Computed values

Calculations on Co2NiCdN (P4/mmm) with r2SCAN-L yield a net spin moment of 0.56 μB/atom.
Calculations on Fe₂CuAl₃ (#123) (uniaxial strain ∥ [110]: +0.75%) with DFT-LDA yield a net spin moment of 0.04 μB/atom.
Calculations on TaTi₂Fe₃Co₃Si₃ (#44) with TM yield a net spin moment of 0.33 μB/atom.
With HSE06 hybrid DFT, we obtain for CoPt₂ (#71) (remark: doubtful: the run may have ended in a false, metastable or unconverged electronic or spin state) a net spin moment of 0.97 μB/atom.
Calculations on L12 CrPd₃ (shear strain of +4.5% between the [110] and [001] directions) with DFT (PBEsol) (remark: not the ground state) yield a net spin moment of 0.62 μB/atom.
With LAK, we obtain for Hf₄WCr (#123) a net spin moment of 0.25 μB/atom.
With mBEEF, we obtain for La₂CoNiO₆ (#148) a net spin moment of 0.30 μB/atom.
Calculations on CrNiP (P-62m) with rMS-RPBEl yield a net spin moment of 0.98 μB/atom. Experiment gives CrNiP (Pnma) a net moment of 0.272 μB/atom (with 9.7% by weight of a second CrNiP phase, at 4.2 K, from an Arrott plot of magnetisation, on a polycrystal).
With DFT-LDA, we obtain for quaternary Heusler MnCoNiSn ((001) in-plane biaxial strain of -0.5%) a net spin moment of 1.16 μB/atom. Measurements on unstrained MnCoNiSn (F-43m) find a saturation moment per atom of 1.2 μB (5 K, magnetisation isotherm to 50 kOe).
With DFT-LDA, we obtain for Rh3NiGa2 (P-3m1) a net spin moment of 0.00 μB/atom.
Calculations on PbSc₂RuO₆ (#146) ((0001) in-plane biaxial strain of +2%, no out-of-plane cell relaxation) with r2SCAN meta-GGA yield a net spin moment of 0.20 μB/atom.
Calculations on MnPd₂Pb (#225) ((001) in-plane biaxial strain of -1.2%) with TM yield a net spin moment of 1.06 μB/atom.